Simulation summary

a Zn2Cd2KAs3(11-20) slab (space group R-3m) (film 8.4 angstroms in thickness) was studied in GGA-PBEsol, where its electron affinity (EA) equals 3.59 eV.

Within PET-OMat-S (machine-learned potential), the neutral point defect V_Ca in AuPd3Ca2 (space group R-3m) (24-site supercell, all Δμ = 0 relative to the elemental phases) is found to have a formation enthalpy of 1.84 eV.

Within SevenNet-l3i5 (machine-learned potential), AlCr4V (space group P4/mmm) is found to have a bulk modulus K of 187 GPa.

a Cu3Sr2O5(100) slab (space group Cmmm) (film 5.8 angstroms in thickness) was studied in GGA-PBEsol, where its surface energy per unit area equals 0.97 J m⁻².

Within HISS, TaSnS3Se (space group P3m1) is found to have a density of electronic states g(E) within roughly 0.4 eV on either side of the Fermi level of 0.228 states/eV per atom.

Ca2YAg (space group P4mm) was studied in r²SCAN, where its mean atomic volume equals 32.4 Å^3/atom.

Within HSE, NaAcPb2S4 (space group I4/mmm) is found to have a calculated largest energy gap near the Fermi level of 1.431 eV and a calculated gap between the highest occupied and lowest unoccupied levels of 1.431 eV.

Within r²SCAN, W4V5Nb (space group P4/mmm) is found to have a calculated electronic band gap of 0.00 eV.

The neutral point defect v_O (site 3 of 3) in VHf3O8 (space group C2/m) (supercell of 36 atoms) was studied in HSE, where its calculated gap between the highest occupied and lowest unoccupied levels equals 1.798 eV, its total spin moment per cell equals 5 Bohr magnetons and its largest local magnetic moment (spin contribution) equals 1.623 Bohr magnetons.

The point defect In_Sn in Sn2Tl2S3 (space group C2/c) (1/8 substitution) was studied in LDA, where its total spin moment per cell equals 1 Bohr magnetons and its largest local magnetic moment (spin contribution) equals 0.414 Bohr magnetons.

Within LDA, Ti2CuH2 (space group I4/mmm) (remark: doubtful: it includes the strain energy of another functional's geometry) is found to have a ΔEf of -0.41 eV/atom.

The neutral point defect V_I in a sheet of CoTeI (36-site supercell, all Δμ = 0 relative to the elemental phases) was studied in HSE (remark: doubtful: it includes the strain energy of another functional's geometry), where its formation enthalpy equals 1.90 eV.

Within GGA-PBEsol, Cd substituting for Co in ZnCo2O4 (space group I41/amd) (1 in 8) (remark: doubtful) is found to have a calculated largest energy gap near the Fermi level of 0.297 eV and a calculated gap between the highest occupied and lowest unoccupied levels of 0.000 eV. In the lab, ZnCo2O4 (Fd-3m) shows an optical gap of 2.26 eV (film, optical transmission).

Within BEEF-vdW, a Zr2N(110) slab (space group I41/amd) (film 7.9 angstroms in thickness) is found to have a density of electronic states g(E) within roughly 0.2 eV on either side of the Fermi level of 0.795 states/eV per atom.

a FeTlSe2(100) slab (space group C2/m) (film 10.3 angstroms in thickness) was studied in r²SCAN (remark: not the ground state; doubtful), where its density of electronic states g(E) within roughly 0.2 eV on either side of the Fermi level equals 0.774 states/eV per atom.

The neutral point defect F_i in BiHgNaF6 (space group P3) (supercell of 27 atoms) was studied in r²SCAN, where its total spin moment per cell equals 1 Bohr magnetons and its largest local magnetic moment (spin contribution) equals 0.653 Bohr magnetons.